Simulation summary

## orthorhombic Mn$_{2}$C [Pnnm], ↑↑ spin arrangement
LDA results
DOS within ~0.4 eV of E$_{F}$: 1.279 states/eV per atom
maximum site-projected spin moment: 0.000 Bohr magnetons

## Ta2CuCo3Ni2 [Cmmm]
MACE-MPA-0 (machine-learned potential) results
lowest q = 0 optical phonon frequency ν$_{opt}$ (minus sign if imaginary): 111.2 1/cm

## hexagonal Ni$_{2}$Mo$_{3}$O$_{8}$ [P6$_{3}$mc], [0001] axis strained by +2%, remaining dimensions unchanged
r2SCAN results
remark: doubtful: a label or description may not fit the structure that was computed
mean distance to the closest neighbouring atom: 1.964 Å
d$_{min}$(Mo–first shell): 2.005 Å
longest center-to-vertex distance in the Mo coordination polyhedron: 2.073 Å

## tetragonal carbon dioxide [P4$_{2}$/mnm], at a pressure of 1 GPa
PET-MAD-S 1.6+D3(BJ) (machine-learned potential) results
cell volume per atom: 13.0 Å³ per atom
experiment: CO2 (Pa-3) at ambient pressure: volume 14.82 Å³/atom (150 K, diffraction)

## hexagonal Mg$_{6}$MnAs$_{2}$ [P$\bar{6}$2m], P$\bar{6}$2m ordering, 50% unlike pairs
mBEEF results
net spin moment: 0.46 μB per atom

## cubic TiMo$_{3}$ [Fm$\bar{3}$m], +3% biaxial (111) strain at constant perpendicular cell length
LDA results
DOS within ~0.2 eV of E$_{F}$: 0.877 states/eV per atom
mean Fermi speed: 5.213 10⁵ m/s

## monoclinic C$_{24}$H$_{14}$N$_{2}$O$_{2}$Se$_{2}$ [P2$_{1}$/c]
revTPSS results
remark: doubtful: it includes the strain energy of another functional's geometry
formation enthalpy: -0.02 eV/atom

## orthorhombic MgSc$_{3}$C [Cmmm]
BEEF-vdW results
remark: doubtful: the average over energy may be far from the value at the Fermi level itself, and can even change the other way
DOS within ~0.2 eV of E$_{F}$: 1.202 states/eV per atom